Computed values

formula, symmetry, case, functional, remark, result, observed
ThPoO4, I41/a, -, r²SCAN, -, atomic volume 14.2 A^3/atom, -
rhenium aluminum silicide (Re2AlSi), P4mm, -, r²SCAN, -, formation energy from the elements -0.28 eV per atom, -
Ruddlesden-Popper Ba3S7Zr2, I4/mmm, -, HSE06, -, computed minimum direct band gap 1.57 eV, "Ba3S7Zr2 (P42/mnm): band gap = 1.28 eV (single crystal, 295 K, photoluminescence peak)"
BrCs4N9, P4_2/mmc, -, HSE06, -, computed minimum direct band gap 5.18 eV, -
NaLaW2O8, I-4, -, HSE06, -, computed minimum direct band gap 5.77 eV, "NaLaW2O8 (I41/a): optical gap = 4.07 eV (powder, UV absorption spectroscopy)"
CaHSi, Cmcm, -, "r²SCAN+rVV10, from the optical spectrum", -, plasma frequency of the conduction electrons 4.25 eV, -
YZnSbTe, R3m, -, r²SCAN+rVV10, -, net magnetization 0.00 Bohr magnetons per atom, -
mercury zinc telluride (HgZnTe2), R3m, -, HSE06, -, computed minimum direct band gap 0.85 eV, -
sodium bismuth niobium sulfide (NaBiNb2S4), R-3m, -, r²SCAN+rVV10, -, computed bandgap energy 0.00 eV, -
SrSnN2, R-3m, -, HSE06, -, computed minimum direct band gap 2.29 eV; ρ 6.83 g/cm³, -
lithium germanide (Li3Ge), Fm-3m, "wavelength: 633, thickness: 10", PBEsol, -, a* value 66; color coordinate b* -2; CIELAB chroma 66; solar absorption efficiency of a flat surface 32 %; daylight transmittance at a film thickness of 10 nm 90 %; photon-energy span of the hyperbolic band 0.00 eV, -
copper sulfide (CuS), R-3m, -, r²SCAN+rVV10, -, "spin polarization of the current (negative for minority spin) 0.0 %; rms group velocity of electrons at the Fermi energy 5.36 10⁵ m/s; minimum directional plasma frequency 1.68 eV; bulk resistivity times mean free path, ρ_0λ 17.0 10⁻¹⁶ Ω m²; ρ_0λ along the optimal transport axis 12.1 10⁻¹⁶ Ω m²; ρ_0λ along the worst transport axis 91.9 10⁻¹⁶ Ω m²", -
AlCaHSi, P4/nmm, -, r²SCAN, -, atomic volume 17.0 A^3/atom, -
KLiTiO3, Cmcm, -, HSE06, -, computed bandgap energy 5.26 eV, -
cesium sodium platinum hydride (Cs2NaPtH5), P4/mmm, -, r²SCAN+rVV10, -, net magnetization 0.00 Bohr magnetons per atom, -
CaZnAsF, P4/nmm, -, r²SCAN+rVV10, -, computed minimum direct band gap 1.49 eV, -
MgS4Si, C2/m, -, time-dependent LDA, -, energy loss at the strongest EEL peak by time-dependent density functional theory 19.4 eV, -
sodium lithium antimonide (NaLi5Sb2), P-4m2, -, r²SCAN, -, atomic volume 19.5 A^3/atom, -
strontium manganese indium hydride (SrMnInH6), F-43m, -, r²SCAN, -, formation energy from the elements -0.15 eV per atom, -
lithium thorium chloride (Li2ThCl6), P-31m, -, r²SCAN+rVV10, -, atomic volume 23.7 A^3/atom, -
BaBr3ClPb, Pmc2_1, -, r²SCAN, -, formation energy with respect to competing phases 28 meV per atom, -
AgHCO3, P-1, -, r²SCAN+D4, -, atomic volume 10.6 A^3/atom, -
β-O2Te, -, -, "an independent-particle absorption spectrum (r²SCAN, shifted to HSE06's gap)", -, optical anisotropy Δn (589 nm) 0.245; real part of the complex refractive index at 589 nm 2.23; computed optical absorption edge minus bandgap 0.28 eV, "size of the birefringence = 0.35 (tellurite, single crystal, at 671 nm), refractive index = 2.18 (tellurite, orthorhombic, at 671 nm)"
BaSiO3, Cmc21, -, "r²SCAN, of the electrons alone, at long wavelengths", -, real part of the refractive index 1.687; linear birefringence 0.014, BaSiO3 (P212121): refractive index = 1.67
garnet-type Ga3O12Pr3Sc2, -, -, r²SCAN, without LO-TO splitting, highest optical phonon frequency at Γ 710 cm^-1, -
thorium manganese silicide (ThMn2Si2), I4/mmm, -, r²SCAN, -, formation energy from the elements -0.64 eV per atom, -
Cs4HgTe2, P3m1, -, r²SCAN with spin-orbit coupling, -, CBM spin splitting (r2SCAN) 274 meV; single-axis spin fraction at the valence band edge in r²SCAN 77 %; VB-edge spin splitting Δ_v from r2SCAN 5 meV; linear spin-splitting coefficient at the valence band maximum (r2SCAN) 0.06 eV Å; r2SCAN VBM valley splitting 0.000 meV, -
Cl2CsInSe, Pnma, -, r²SCAN+rVV10, -, net magnetization 0.00 Bohr magnetons per atom, -
Ba3IrN3, P63/m, -, "r²SCAN+rVV10, from the Fermi surface", -, average plasma frequency 1.91 eV, -
IrSb, P63/mmc, -, r²SCAN, -, resistivity ρ at 300 K 22.8 micro-ohm cm, -
tin oxide (SnO), P2_1/c, start: r²SCAN, G0W0@r²SCAN, -, "minimum direct band gap E_g (G0W0 on r2SCAN) 2.30 eV; E_g,dir − E_g (G0W0 on r2SCAN) 0.00 eV", SnO (P4/nmm): smallest direct gap = 2.27 eV
calcium magnesium lead germanide (CaMg4Pb2Ge), P4/mmm, -, PBEsol, -, formation energy from the elements -0.23 eV per atom, -